Ba2H2AtCl [P4mm]; PET-MAD-S 1.6 (machine-learned potential); atomic volume: 28.8 A^3/atom
BaCrF6 [R-3m], at 4 GPa; GGA-PBEsol; atomic volume: 12.9 A^3/atom; vs experimental value: BaCrF6 (R-3m) at ambient pressure: volume = 13.83 Å³/atom (diffraction)
Y3AgAuIn [I4/mmm, No. 139]; r²SCAN; formation energy from the elements: -0.65 eV per atom
LiFeTi2O6 [R3, No. 146]; GGA-PBEsol (remark: not the ground state); formation energy from the elements: -2.51 eV per atom
PdNO2Br6 [Cmmm, No. 65], at 1.5 GPa; r²SCAN; density of electronic states g(E) within roughly 0.2 eV on either side of the Fermi level: 0.735 states/eV per atom
TaTi3C4 [Pm-3m, No. 221]; GGA-PBEsol; Poisson's ratio (Hill): 0.208; polycrystalline P-wave velocity: 8.670 km/s; shear sound speed (polycrystalline): 5.264 km/s; Debye temperature from elastic wave velocities: 798.8 K
KPN2 [Fd-3m, No. 227]; GGA-PBEsol; isotropic shear modulus μ (Hill approximation): 105.1 GPa; E_Hill: 262.9 GPa; elastic tensor component C11: 253.7 GPa; elastic tensor component C12: 136.6 GPa; elastic tensor component C44: 155.4 GPa
Hf2Ta3VC6 [P-3m1]; LDA; density of electronic states g(E) within roughly 0.4 eV on either side of the Fermi level: 0.329 states/eV per atom
La2ScAlO6 [P-6m2, No. 187]; r2SCAN+D3(BJ)-ATM; formation energy from the elements: -3.14 eV per atom
Hf2MoN3 [Immm, No. 71]; PET-OMAD-S (machine-learned potential); isotropic shear modulus μ (Hill approximation): 122.9 GPa; E_Hill: 317.6 GPa; Poisson's ratio (Hill): 0.292; polycrystalline P-wave velocity: 5.772 km/s; shear sound speed (polycrystalline): 3.130 km/s; Debye temperature from elastic wave velocities: 468.7 K
Zr3Pd4Sb4 [I-42m, No. 121]; HSE; atomic volume: 22.7 A^3/atom
Ti3Zn [I4/mmm]; WC; calculated Eg: 0.00 eV
potassium monoxide (K2O) [Pnma, No. 62]; r²SCAN; volumetric mass density: 2.638 g/cm^3; ⟨dNN⟩: 2.663 Å; a: 6.818 Å; unit-cell parameter b: 4.291 Å; lattice parameter c: 8.108 Å; mean first-shell distance at the K site: 2.726 Å; vs experimental value: K2O (cubic, Fm-3m): density = 2.35 g/cm³ (298 K)
ordered SrBr0.5Cl1.5 [P-4m2, No. 115]; PET-OMAD-S (machine-learned potential); isotropic shear modulus μ (Hill approximation): 12.20 GPa; E_Hill: 32.84 GPa; highest Γ-point phonon frequency of the simulation cell: 183.7 cm⁻¹; formation energy referenced to the Fm-3m phases of SrCl2 and SrBr2: 10.88 meV per atom; Poisson's ratio (Hill): 0.345; polycrystalline P-wave velocity: 3.852 km/s
Ti3Zn2Ga [P4/mmm, No. 123], -0.75% biaxial strain in the (001) plane; r²SCAN; relative change in the (001) interplanar spacing: 0.905 %
Heusler TiCu2Al, +1% biaxial strain in the (110) plane; GGA-PBEsol; lowest zone-center optical phonon frequency (negative if imaginary): 132.8 cm⁻¹